Calculated properties

| formula | space group | case | measured | functional | remark | result |
|---|---|---|---|---|---|---|
| tetragonal Mo3Cu2Al | P4/mmm | - | - | DFT-r2SCAN | doubtful | phonon-limited resistivity at 300 K 20.4 μΩ cm |
| MgZnSn | P63mc | - | - | DFT-HSE06 | - | calculated band gap 0.00 eV |
| trigonal NaLiZrF6 | P312 | - | - | r²SCAN+D3(BJ) | - | calculated band gap 7.65 eV |
| hexagonal Mg2PtSn | P63/mmc | - | - | DFT-HSE06 | - | calculated band gap 0.00 eV |
| Y2SiAlC | P4/mmm | on the lattice of Y2GaAlC | - | WC | - | calculated band gap 0.00 eV |
| tetragonal NbIrCo2 | P4/mmm | under biaxial strain of +1.6% in the (110) plane, other dimensions fixed | - | DFT-r2SCAN | - | lowest optical phonon at the zone centre (negative if imaginary) 140.7 cm⁻¹; electron-phonon coupling constant λ 0.225; electrons' mean free path at 300 K 11.62 nm |
| Cu2AuIn | P4/mmm | - | - | DFT-r2SCAN | - | volume 15.3 Å³ per atom |
| monoclinic Sr2YAgSe4 | P2/m | at 8 GPa | - | DFT-r2SCAN | - | lattice constant a 7.065 Å; lattice constant b 4.126 Å; lattice constant c 7.110 Å; density 5.865 g/cm³; mean distance to the nearest neighbour 2.849 Å; shortest distance from Y to its first shell of neighbours 2.803 Å |
| Cd5S3Se2 | R3m | - | - | DFT-PBEsol | without LO-TO splitting | highest zone-center phonon 290 cm⁻¹ |
| rhombohedral AlSiS | R-3m | under biaxial strain of +1.5% in the (0001) plane | - | MACE-MPA-0+D3(BJ) (machine-learned potential) | - | volume 20.5 Å³ per atom |
| trigonal GaAl2As3 | P3m1 | under biaxial strain of -1% in the (10-10) plane | - | PBE0-1/3 | - | calculated band gap 3.08 eV |
| aluminum arsenide | - | under biaxial strain of -0.75% in the (001) plane | unstrained AlAs (F-43m): volume 22.67 Å³/atom (diffraction) | DFT-PBEsol | - | volume 22.7 Å³ per atom |
| rhombohedral Ag2Zn3Al3 | R32 | - | - | DFT-PBEsol | - | volume 15.6 Å³ per atom |
| Ga5Al2P3Sb4 | R3m | - | - | DFT-HSE06 | - | calculated smallest direct gap 0.151 eV |
| Zr4TeSe7 | P3m1 | - | - | HSE06+D3(BJ) | doubtful: it includes the strain energy of another functional's geometry | energy of mixing from ZrTe2 and ZrSe2 in the P-3m1 structure 7.221 meV/atom |
| monoclinic Pb7Sn3 | C2/m | - | - | DFT-PBEsol | - | bulk modulus 50 GPa |
| tetragonal RuSn2 | I4/mcm | under biaxial strain of -2% in the (110) plane | - | DFT-r2SCAN | without LO-TO splitting | highest zone-center phonon 247 cm⁻¹ |
| Cd3In2GaP3Se3 | Cm | +0.8% biaxial strain in the (010) plane | - | PET-OMat-S (machine-learned potential) | - | energy relative to the unstrained cell 1.161 meV/atom; mean in-plane stress, positive in tension 0.836 GPa |
| monoclinic SrH2PbO2BrCl | Cm | ε_[100] = +1%, uniaxial | - | DFT-PBEsol | - | lowest optical phonon at the zone centre (negative if imaginary) 49.15 cm⁻¹; mean electronic relative permittivity 3.922; long-wavelength refractive index (mean over directions) 1.980 |
| tetragonal KLiZnTe2 | I-4m2 | - | - | DFT-PBEsol | - | formation energy -0.82 eV per atom |
| orthorhombic Ir2Co5NiGe4 | Fmm2 | - | - | MGGAC | - | magnetic moment 0.57 μB per atom |
| hexagonal HfNbCGa | P63mc | - | - | DFT-r2SCAN | - | density of states within about 0.2 eV of the Fermi level 0.263 states/eV per atom |
| tetragonal ScAl4Sb5 | I-4 | - | - | DFT-PBEsol | - | elastic constant C13 43.53 GPa; elastic constant C33 69.93 GPa; elastic constant C44 19.90 GPa; Poisson's ratio (Hill average) 0.355; longitudinal speed of sound in a polycrystal 4.179 km/s; transverse speed of sound in a polycrystal 1.982 km/s |
| tetragonal MoIr | P4/mmm | - | - | PBEsol+SOC | - | lowest optical phonon at the zone centre (negative if imaginary) 143.4 cm⁻¹ |
| cubic TiWZn4 | F-43m | - | - | DFT-HSE06 | - | formation energy 0.02 eV per atom |
| cubic Nb6VPt | Pm-3 | - | - | vdW-DF-cx | - | density of states within about 0.2 eV of the Fermi level 1.345 states/eV per atom |
| rhombohedral GeBi2S4 | R-3m | at 1.5 GPa | - | DFT-HSE06 | - | calculated band gap 1.04 eV |
| hexagonal Nb4ZnC2P | P-6m2 | - | - | DFT-PBEsol | - | lowest optical phonon at the zone centre (negative if imaginary) 101.5 cm⁻¹; resistivity from phonons at 300 K (in the basal plane) 27.35 μΩ cm; resistivity from phonons at 300 K (along c) 28.04 μΩ cm; electron-phonon coupling constant λ 0.261; electrons' mean free path at 300 K 8.664 nm |
| cubic K2SCl6 | Fm-3m | - | - | AK13 | - | mean electronic relative permittivity 3.186; long-wavelength refractive index (mean over directions) 1.785; birefringence (extraordinary less ordinary index) 0.000 |
| GeSi7C2 | R3m | -3% biaxial strain in the (0001) plane | - | PET-MAD-S 1.6 (machine-learned potential) | - | volume 15.6 Å³ per atom |
| tetragonal MgMnP | P4/nmm | - | - | DFT-PBEsol | - | magnetic moment 0.54 μB per atom |
| cubic CdO2 | Pa-3 | -2.4% biaxial strain in the (110) plane | - | DFT-r2SCAN | - | density 6.525 g/cm³; mean distance to the nearest neighbour 1.744 Å; shortest distance from Cd to its first shell of neighbours 2.258 Å; longest distance from Cd to its first shell of neighbours 2.316 Å; strain normal to the (110) plane 2.877 % |